At the PET-OMat-S (machine-learned potential) level, monoclinic Ir2Pt2GeSi3 in Pm (under biaxial strain of -1% in the (001) plane) shows a strain energy per atom of 2.727 meV per atom and an average in-plane stress (σ_xx + σ_yy)/2 (tensile > 0) of -2.911 GPa.
According to DFT (PBE), orthorhombic ZrNbMn in Imma (under uniaxial strain of +1.6% in the [001] direction, other dimensions fixed) has a net spin moment of 0.1 μ_B/atom.
According to r2SCAN meta-GGA, rhombohedral SrHgF3 in R3c has a ΔE_f of -2.8 eV/atom.
At the GFN1-xTB (tight binding) level, trigonal Ge5Sn7 in P3m1 (remark: without LO-TO splitting) shows a maximum zone-center phonon frequency (no LO-TO splitting) of 238 cm^-1.
According to DFT (PBE), Ga5AsSb4 in R3m (remark: doubtful: it includes the strain energy of another functional's geometry) has a ΔE_f of -0.2 eV/atom.
At the DFT (PBE) level, monoclinic VW2CN2 in Cm (under biaxial strain of -3% in the (010) plane) shows a mean atomic volume of 9 Å^3/atom.
According to DFT (PBEsol), In3ScO6 in R3 (-0.75% biaxial strain in the (0001) plane) has a strain along the (0001) plane normal of 0.813 %.
According to DFT (PBEsol), an isolated sheet of Al2NCl (biaxial strain ε_∥ = +3%) has an ionization energy of 5.4 eV.
At the GFN1-xTB (tight binding) level, 8H-SiC in P63mc (+0.5% [1-100] uniaxial strain) shows a computed E_gap of 2.1 eV. When unstrained SiC (8H, P63mc) is measured, the band gap is 2.86 eV (indirect, exciton gap).
At the DFT (PBEsol) level, cubic BaSrTi2O6 in Fm-3m (remark: doubtful) shows a ΔE_f of -3.2 eV/atom.
According to DFT (PBE), RhAl3Cu2 in P4mm (at 1.5 GPa) has a computed E_gap of 0.0 eV.
At the DFT (PBEsol) level, orthorhombic BaSiO3 in Amm2 shows an electron effective mass m* of 0.43 m0.
According to RPBE, cubic Mn3NiN in Pm-3m (remark: doubtful) has a ΔE_f of -0.1 eV/atom.
At the DFT (PBEsol) level, tetragonal PbTiO3 in P4mm (-1.6% [110] uniaxial strain) (remark: without LO-TO splitting) shows a maximum zone-center phonon frequency (no LO-TO splitting) of 694 cm^-1. In the lab, unstrained PbTiO3 (tetragonal, P4mm) shows a highest zone-centre phonon of 794 cm⁻¹ (single crystal, A1(LO3) mode, Raman).
At the r2SCAN meta-GGA level, orthorhombic GaAl2Sb3 in Imm2 shows a cell length a of 4.366 Å, a b-axis length of 13.09 Å, a c-axis lattice parameter of 6.162 Å, a crystallographic density D_x of 4.614 g/cc and an average nearest-neighbour interatomic distance of 2.665 Å.
According to MACE-MPA-0 (machine-learned potential), PbMgSSe in Pmm2 (remark: without LO-TO splitting) has a maximum zone-center phonon frequency (no LO-TO splitting) of 283 cm^-1.
At the DFT (PBEsol) level, thortveitite-type In2Si2O7 (-2.4% [100] uniaxial strain) shows an electron effective mass m* of 0.36 m0.
At the DFT (PBEsol) level, monoclinic Cu2SnS3 in Cm (+1% [100] uniaxial strain) shows a mean atomic volume of 20 Å^3/atom. In experiments on unstrained Cu2SnS3 (Cc), the volume is 20.11 Å³/atom (diffraction).
At the HSE06 hybrid DFT level, rhombohedral H2GeMoO6 in R-3 (constrained to the H2SnMoO6 lattice) shows a computed smallest valence-to-conduction band gap at the same k-point of 2.767 eV.
At the DFT (PBE) level, Ga2PSb in R3m (on the lattice of Ga2AsSb) (remark: without LO-TO splitting) shows a maximum zone-center phonon frequency (no LO-TO splitting) of 307 cm^-1.
According to DFT (PBEsol), GeSiO4 in Cmmm (+3% biaxial strain in the (001) plane) has a computed E_gap of 2.7 eV.
At the DFT-LDA level, Pb2ZrTiO6 in I4/m (+1% biaxial strain in the (110) plane) shows a computed smallest valence-to-conduction band gap at the same k-point of 2.163 eV.
At the DFT (PBEsol) level, orthorhombic Cd7SnS4Se4 in Cmmm shows a density of states N(E) averaged over approximately E_F ± 0.4 eV of 0.107 states/eV per atom.
At the PET-OMat-S (machine-learned potential) level, orthorhombic BaSrTa2O6 in Amm2 shows a mean atomic volume of 14 Å^3/atom.